Computed values

At the PBE level, a neutral sulfur vacancy in hexagonal dihafnium sulfide (Hf2S) (No. 194) (periodic cell with 24 atoms) shows a mean outward displacement of first-shell atoms from the defect site of -0.081 Å and a largest displacement of a host atom of 0.083 Å. According to EAM (force field), L12 Pd3Pt has an incompressibility of 240 GPa. According to PBE, the (11-20) surface of Li2ClBr (P3m1) (8.0 Å film) has a calculated bandgap energy of 5.37 eV. According to PET-OMAD-S (machine-learned potential), monoclinic HfS4Sn (No. 4) has a lowest zone-centre optic mode frequency (negative when imaginary) of 69.86 cm^-1. At the rev-vdW-DF2 level, monoclinic Mo2S3Se (No. 12) shows a calculated bandgap energy of 0.67 eV. Experimentally, Mo2S3Se (alloy, P63/mmc) has an optical gap of 1.79 eV (1 layer, photoluminescence). According to revPBE+D3(BJ), rock-salt ZnO (Fm-3m) has a mean atomic volume of 9.9 Å³ per atom. Experimentally, ZnO (P63mc) has a volume of 11.80 Å³/atom (diffraction). According to PBEsol, the (11-20) surface of trigonal AlAsIn2P2 (No. 156) (film thickness 4.1 Å) has a calculated bandgap energy of 1.80 eV. According to PBEsol, the (10-10) surface of Mn3Ir (P63/mmc) (8.9 Å film) (remark: doubtful) has a work function φ of 4.97 eV. At the PBEsol level, the (1 1 1) surface of cubic PdRu3 (No. 221) (film thickness 4.4 Å) shows a mean distance to the closest neighbouring atom of 2.550 Å, a slab thickness between the outermost nuclei of 2.248 Å and a shortest interatomic contact of 2.508 Å. According to WC, the (11-20) surface of NiAs-type nickel monosulfide (film thickness 8.5 Å) has a near-Fermi-level density of states (DOS, window half-width ≈ 0.4 eV) of 0.772 states/eV per atom. According to PBE, Cd substituting for Al in MgCuAl2 (Cmcm) (1 in 16) has a near-Fermi-level density of states (DOS, window half-width ≈ 0.4 eV) of 0.274 states/eV per atom. According to r2SCAN, trigonal AlAs4Ga3 (No. 156) has a length of lattice vector a of 3.997 Å, a lattice constant c of 13.17 Å, a theoretical density of 4.881 g/cc, a mean distance to the closest neighbouring atom of 2.452 Å and a shortest interatomic contact of 2.449 Å. According to revTPSS, triclinic Bi3PdPt3Sb5 (No. 1) (remark: doubtful: it includes the strain energy of another functional's geometry) has a ΔE_mix vs. R-3 Pt3PdBi8 and R-3 Pt3PdSb8 of 10.43 meV per atom. According to B3LYP, gold substituting for ruthenium in tetragonal Al2Ru (No. 139) (1 out of 9) has a calculated energy of the lowest unoccupied state relative to the highest occupied state of 0.000 eV. According to PBE+D4, the (110) surface of BaCuInH6 (F-43m) (8.1 Å film) has a work function φ of 3.77 eV. According to PBEsol+D3(BJ), the (11-20) surface of ZnSiN2 (R3m) (4.6 Å film) has a calculated direct gap E_g,dir of 1.425 eV.